CdC6O2N10H8 (Fdd2): theory against experiment

Volume. In the lab it is 11.56 Å³/atom (293 K, diffraction). Calculations give 10.6 Å³/atom with r2SCAN+rVV10.